Simulation summary

LDA predicts that monoclinic Sn4Ge2Se3Te3 in P2/m (pressure: 2 GPa) has a volume of 25.6 Å³ per atom.

r²SCAN gives rock-salt CrN in Fm-3m (remark: not the ground state) a volume of 9.2 Å³ per atom. In experiments on it, the volume is 8.92 Å³/atom (diffraction).

PET-OMat-S (machine-learned potential) predicts that LuAu3Al7 in R-3c has a volume of 17.9 Å³ per atom. When it is measured, the volume is 17.52 Å³/atom (diffraction).

MACE-MPA-0 (machine-learned potential) predicts that cubic CsRbSnI6 in F-43m has a volume of 47.2 Å³ per atom.

rSCAN predicts that cubic HfSc3N4 in Pm-3m has a volume of 11.3 Å³ per atom.

CHGNet 0.3.0 (machine-learned potential) gives tetragonal PbO2 in P4_2/mnm a volume of 16.7 Å³ per atom. When it is measured, the volume is 13.88 Å³/atom (diffraction).

GGA-PBE predicts that R8 Ge has a volume of 21.6 Å³ per atom. Experimentally, Ge (Fd-3m) has a volume of 22.64 Å³/atom (298 K, diffraction).

GGA-PBEsol gives orthorhombic RuCuAl12 in Amm2 (pressure: 10 GPa) a volume of 14.4 Å³ per atom.

vdW-DF-cx gives AuBiSSe in R3m (at 3 GPa) a volume of 27.6 Å³ per atom.

GGA-PBEsol gives Zn3Al2Ge3N8 in Pm a volume of 11.5 Å³ per atom.

PET-OMAD-S (machine-learned potential) predicts that Ba3Zr2S4Te3 in I4mm (at 6 GPa) has a volume of 27.5 Å³ per atom.

PBE+D3(BJ) predicts that CuPt-ordered In0.5Ga0.5Sb in R3m has a volume of 32.4 Å³ per atom.

WC gives NiAs-type MoN ((11-20) plane strained biaxially by +0.75%) a volume of 10.0 Å³ per atom. In experiments on unstrained MoN (P63mc), the volume is 10.01 Å³/atom (diffraction).

PET-OMat-S (machine-learned potential) predicts that alpha-Si3N4 ((0001) plane strained biaxially by -1%) has a volume of 10.5 Å³ per atom. Measurements on unstrained Si3N4 (P31c) find a volume of 10.49 Å³/atom (diffraction).

LDA predicts that ScGe2SbTe5 in P3m1 (+2.4% biaxial strain in the (0001) plane) has a volume of 28.0 Å³ per atom.

GGA-PBEsol gives hexagonal Pd6GeSi2 in P-62m a volume of 14.2 Å³ per atom.

PBE+D3(BJ) predicts that VTeSe in P3m1 has a volume of 21.2 Å³ per atom.

MACE-MPA-0 (machine-learned potential) predicts that orthorhombic HfZr2NbO8 in Pmm2 ((001) plane strained biaxially by -1%) has a volume of 11.2 Å³ per atom.

MACE-MPA-0 (machine-learned potential) predicts that monoclinic ordered SrSnSe1.5Te1.5 in Cm (remark: doubtful: it relaxed to a cell whose proportions differ from the given one's by over 8%) has a volume of 33.5 Å³ per atom.

LDA gives orthorhombic GeSi5 in Imm2 (pressure: 4 GPa) a volume of 19.1 Å³ per atom.

r²SCAN gives tetragonal ordered Hf0.5Zr0.5S2 in I-4m2 a volume of 23.7 Å³ per atom.

GGA-PBE gives spinel CdCr2S4 in Fd-3m (no spin) a volume of 18.3 Å³ per atom. Experiment gives CdCr2S4 (Fd-3m) a volume of 19.05 Å³/atom (diffraction).

rigid-ion Morse (force field) gives MgZnSiO4 in Imma (+0.8% biaxial strain in the (001) plane) a volume of 10.0 Å³ per atom.

PET-OMAD-S (machine-learned potential) gives orthorhombic PtPd3Ni2Si3 in Amm2 (uniaxial strain ε = -2% along [001]) a volume of 12.9 Å³ per atom.

r²SCAN predicts that wurtzite GaN in P63mc (+2% biaxial strain in the (0001) plane) has a volume of 11.7 Å³ per atom. Experimentally, unstrained GaN (P63mc) has a volume of 11.52 Å³/atom (diffraction).

PET-MAD-S 1.6 (machine-learned potential) gives cubic Ag3NbS4 in P-43m a volume of 28.2 Å³ per atom.

GGA-PBEsol gives orthorhombic SnGeSiN4 in I2_12_12_1 a volume of 11.8 Å³ per atom.

r²SCAN gives cubic Cu2S in Pn-3m a volume of 19.7 Å³ per atom. Measurements on Cu2S (P43212) find a volume of 15.02 Å³/atom (diffraction).

r²SCAN gives Nb2CAs MAX phase in P6_3/mmc ((0001) plane strained biaxially by -1.5%) a volume of 14.1 Å³ per atom.

GGA-PBE predicts that rhombohedral AgSbTi2O6 in R3 ((0001) plane strained biaxially by -1.5%) has a volume of 13.5 Å³ per atom.

GGA-PBEsol predicts that AgCuAs2S2 in Pmn21 has a volume of 20.8 Å³ per atom.

SevenNet-0+D3(BJ) (machine-learned potential) gives Li2HgGeO4 in C2221 (+3% uniaxial strain along [010]) a volume of 12.9 Å³ per atom.